According to DFT-PBE, WMoNi2Si8 (C222, #21) has an electronic density of states near the Fermi level (within about 0.4 eV) of 0.664 states/eV per atom. At the LAK level, cubic cadmium(II) selenide (F-43m, #216) shows a Voigt–Reuss–Hill shear modulus of 17.54 GPa, a Young's modulus E in the Hill approximation of 45.96 GPa, an elastic stiffness coefficient c11 of 52.71 GPa, an elastic stiffness coefficient c12 of 34.24 GPa and an elastic stiffness coefficient c44 of 26.91 GPa. In experiments on CdSe (F-43m), the Young's modulus is 53 GPa (film, on GaSb (211)B substrate, nanoindentation). In experiments on CdSe (P63mc), the shear modulus is 15.29 GPa (polycrystal, 295 K, from pulse-echo speeds of sound). According to DFT-PBE, W2Ta5C7 (R-3m, #166) has a volume per atom of 11.0 Å3/atom. At the DFT-r2SCAN level, alpha-germanium(II) telluride shows a volume per atom of 27.9 Å3/atom. Experimentally, GeTe (Fm-3m) has a volume of 26.81 Å³/atom (diffraction). At the DFT-PBEsol level, ZnSnPbS3 (I4mm, #107) (remark: doubtful) shows an electronic density of states near the Fermi level (within about 0.2 eV) of 0.061 states/eV per atom. At the GFN1-xTB (tight binding) level, 4H-germanium (-3% biaxial strain in the (10-10) plane) shows a strain energy of 16.82 meV atom⁻¹ and an average in-plane stress (σxx + σyy)/2 (tensile > 0) of -3.552 GPa. According to MACE-MPA-0 (machine-learned potential), GaInO3 (R-3, #148) (+1.6% biaxial strain in the (0001) plane) has a volume per atom of 11.8 Å3/atom. When unstrained GaInO3 (P63/mmc) is measured, the volume is 11.42 Å³/atom (diffraction). At the optB86b-vdW level, W3Ge2Si4 (Cm) (+2.25% biaxial strain in the (100) plane) shows a computed Eg of 0.00 eV.